DFT results

HSE06 predicts that a two-dimensional structure of WMo2S5Te has a theoretical max. energy gap near EF of 2.102 eV and a theoretical gap between the highest occupied and lowest unoccupied levels of 2.102 eV.

DD-RSH-CAM gives a neutral P vacancy (site 1 of 2) in Sr8AuP5 in I-4 (28-atom cell) (remark: doubtful) a theoretical max. energy gap near EF of 1.253 eV.

r2SCAN+rVV10 gives a neutral O-site vacancy (3-fold site) in Li2SO4 in Cmcm (42 atoms per supercell) a theoretical max. energy gap near EF of 6.527 eV and a theoretical gap between the highest occupied and lowest unoccupied levels of 6.527 eV.

r2SCAN gives As substituting for P in Rb2K2HgP2 (rubidium potassium mercury phosphide) in R-3m (1 of 8 replaced) a theoretical max. energy gap near EF of 1.094 eV and a theoretical gap between the highest occupied and lowest unoccupied levels of 1.094 eV.

DD-PBE0 predicts that Zn3Si3WO12 in R3 has a theoretical max. energy gap near EF of 7.106 eV and a theoretical gap between the highest occupied and lowest unoccupied levels of 7.106 eV.

HSE06 gives K2Li4AsSb in Pmm2 a theoretical max. energy gap near EF of 1.300 eV and a theoretical gap between the highest occupied and lowest unoccupied levels of 1.300 eV.

In the lab, undoped TeO3 (VF3-type rhombohedral (phase I, beta-TeO3), R-3c) shows a band gap of 3.25 eV (powder). HSE06 predicts that Ga substituting for Te in β-TeO3 (1 of 8 replaced) has a theoretical max. energy gap near EF of 1.464 eV, a theoretical gap between the highest occupied and lowest unoccupied levels of 0.000 eV, a total spin moment per cell of 3 μ_B and a maximum atom-resolved spin moment of 0.439 μ_B.

r2SCAN predicts that Al substituting for Ti in TiSnS4 (titanium tin sulfide) in I-4 (1 of 5 replaced) has a theoretical max. energy gap near EF of 1.341 eV and a theoretical gap between the highest occupied and lowest unoccupied levels of 0.000 eV.

BEEF-vdW predicts that neutral interstitial Cu in Zr2TiS6 (zirconium titanium sulfide) in P-3m1 (36 atoms per supercell) has a theoretical max. energy gap near EF of 0.436 eV and a theoretical gap between the highest occupied and lowest unoccupied levels of 0.000 eV.

HSE06 gives ordered Cd0.2Hg0.4Zn0.4Se in Cm a theoretical max. energy gap near EF of 0.786 eV and a theoretical gap between the highest occupied and lowest unoccupied levels of 0.786 eV.

MS-PBEl predicts that Cs4TlCl5 (cesium thallium chloride) in I4 has a theoretical max. energy gap near EF of 4.704 eV and a theoretical gap between the highest occupied and lowest unoccupied levels of 4.704 eV.

HISS predicts that a neutral Li-site vacancy in ordered K0.5Na0.5LiS in P4mm (24 atoms per supercell) has a theoretical max. energy gap near EF of 3.443 eV, a theoretical gap between the highest occupied and lowest unoccupied levels of 0.412 eV, a total spin moment per cell of 1 μ_B and a maximum atom-resolved spin moment of 0.337 μ_B.

LDA gives ordered In0.625Ga0.375Te0.5Se0.5 in Cm a theoretical max. energy gap near EF of 0.312 eV and a theoretical gap between the highest occupied and lowest unoccupied levels of 0.312 eV.

r2SCAN predicts that BaLaAgS3 (barium lanthanum silver sulfide) in P21/m has a theoretical max. energy gap near EF of 1.808 eV and a theoretical gap between the highest occupied and lowest unoccupied levels of 1.808 eV.

HLE17 gives BaTaRhO6 (barium tantalum rhodium oxide) in P312 a theoretical max. energy gap near EF of 1.469 eV and a theoretical gap between the highest occupied and lowest unoccupied levels of 0.065 eV.

r2SCAN predicts that Ba substituting for Rb in Rb2LiCrBr6 (rubidium lithium chromium bromide) in P-3m1 (1 of 6 replaced) has a theoretical max. energy gap near EF of 1.898 eV and a theoretical gap between the highest occupied and lowest unoccupied levels of 0.076 eV.